Computed values

formula	space group	system	theory	result	observed
γ-Si3N4	-	biaxially strained by +1% in the (111) plane	PBEsol	atomic volume 8.4 Å³/atom	unstrained Si3N4 (P63/m): volume = 10.39 Å³/atom (200 K, diffraction)
La4Te3SeS3	C2	fixed Y4Te3SeS3 cell	r2SCAN	min. optical phonon freq. at Γ (imag. as negative) -44.81 cm^-1; mean high-frequency relative permittivity 7.759; directionally averaged long-wavelength refractive index 2.786	-